Crystal & Symmetry & System & Theory & Mean atomic volume [Å^3/atom] & experimental value \\
\hline
intermetallic TaMo$_{2}$ & Fmmm & - & PET-OMAD-S (machine-learned potential) & 16.0 & - \\
zinc-blende BP & F-43m & +0.75% biaxial strain in the (110) plane & GFN1-xTB (tight binding) & 12.1 & unstrained BP (F-43m): volume 11.68 Å³/atom (diffraction) \\
LiYS$_{2}$ (lithium yttrium sulfide) & R$\bar{3}$m & - & r2SCAN+rVV10 & 20.1 & - \\
CaZn$_{2}$P$_{2}$ (calcium zinc phosphide) & P$\bar{3}$m1 & - & PET-OMAD-S (machine-learned potential) & 18.5 & volume 19.31 Å³/atom (diffraction) \\
Nb3Au & Pm-3n & - & PBE+rVV10L & 17.7 & volume 17.56 Å³/atom (diffraction) \\
ZrTaSi2 & P4/mmm & - & MACE-MPA-0 (machine-learned potential) & 17.9 & - \\
CdMgTe$_{2}$ (cadmium magnesium telluride) & P3m1 & - & PBE & 35.4 & - \\
intermetallic RhIrAl$_{2}$ & P4/mmm & - & LDA & 13.0 & - \\